Calculated properties

Calculations on monoclinic As2 Ga1 In2 P1 in Cm with r²SCAN yield a mass per unit volume of 5.202 g/cm^3, a mean distance to the closest neighbouring atom of 2.465 Å, a unit-cell parameter a of 13.79 Å, a lattice constant b of 4.160 Å, a c-axis lattice parameter of 5.908 Å and a lattice angle β of the conventional cell of 115.2 deg.
With r²SCAN, we obtain for monoclinic BiNbO4 (bismuth niobate) in C2/c (biaxial ε_∥ = +1%, (001) plane) a mean atomic volume of 13 Å^3/atom. As measured, unstrained BiNbO4 (P-1) has a volume of 13.55 Å³/atom (diffraction).
With GGA-PBEsol, we obtain for ScIr3C in Pm-3m a lowest zone-centre optic mode frequency (negative when imaginary) of 60.93 1/cm.
Calculations on W4S3Se5 in P3m1 with rVV10 yield an E_form of -0.6 eV per atom.
With GGA-PBEsol, we obtain for AlAu2Cu9 in P-3m1 an electronic density of states near the Fermi level (within about 0.4 eV) of 0.310 states/eV per atom, a G_VRH of 47.50 GPa, a Young's modulus E in the Hill approximation of 130.0 GPa, a frequency of the highest optical mode at Γ in the computed cell of 298.3 1/cm, a ΔE_mix vs. Pm-3m AuCu3 and Pm-3m AlCu3 of 16.63 meV atom⁻¹ and a Poisson's ratio ν_H in the Hill approximation of 0.368.
Calculations on Mg6GeO8 in Fm-3m with r²SCAN+D3(BJ)-ATM yield a direction-averaged hole mass m_h (harmonic mean) of 1.207 m_e.
With GGA-PBEsol, we obtain for rhombohedral Be2 Cd3 Se5 in R3m a lowest zone-centre optic mode frequency (negative when imaginary) of 23.52 1/cm.
With DFT-LDA, we obtain for BaMgAgGe2 in I-4m2 an electronic density of states near the Fermi level (within about 0.2 eV) of 0.274 states/eV per atom.
Calculations on orthorhombic Cd3 Te4 Zn1 in Amm2 (-1.5% strain applied along the [100] axis) with r²SCAN (remark: without LO-TO splitting) yield a highest-frequency Γ mode without LO–TO splitting of 160 1/cm.
Calculations on rhombohedral As3 Ga1 In6 P4 in R3m with GGA-PBEsol (remark: without LO-TO splitting) yield a highest-frequency Γ mode without LO–TO splitting of 326 1/cm.
With PET-OMAD-S (machine-learned potential), we obtain for tetragonal Bi1 In4 Sb2 Se1 in I-42m (biaxial ε_∥ = +1%, (100) plane) a strain energy per atom of 1.013 meV atom⁻¹ and a mean in-plane stress (negative in compression) of 0.484 GPa.
With MACE-MPA-0 (machine-learned potential), we obtain for monoclinic Ir3 Ni1 Ru2 Sc6 in C2/m a bulk modulus B of 155 GPa.
Calculations on tetragonal Au1 Co2 Mn1 N1 in P4/mmm with PET-OMat-S (machine-learned potential) yield a second-order elastic constant C44 of 71.03 GPa, a Poisson's ratio ν_H in the Hill approximation of 0.295, a polycrystalline P-wave velocity of 5.038 km s⁻¹, a polycrystalline transverse sound velocity of 2.718 km s⁻¹ and a θ_D from the mean sound velocity of 398.6 K.
Calculations on VIrGe in F-43m with GGA-PBEsol (remark: doubtful) yield an orientationally averaged electronic relative permittivity ε_r,∞ of 30.80, an average κ_L at 300 K of 31.98 W m⁻¹ K⁻¹, an average lattice thermal conductivity of the isotopically pure crystal at 300 K of 32.83 W m⁻¹ K⁻¹ and a static refractive index n(0) averaged over directions of 5.550.
With r²SCAN, we obtain for BaAl4GeSi2 in P4/mmm a mean atomic volume of 22 Å^3/atom.
With r²SCAN, we obtain for tetragonal Br1 I2 Li2 Na1 in I4/mmm (pressurized to 1 GPa) a ΔV/V of -4.288 %.